We ran r2SCAN on Zn₃Sb₄O₆F₆ [I4̄3m] and found that its cell volume per atom is 14.3 Å³ per atom. As measured, it has a volume of 14.14 Å³/atom (293 K, diffraction). When Cu₃TaTe₃S [R3m] is calculated with r2SCAN+rVV10, the cell volume per atom is 24.4 Å³ per atom.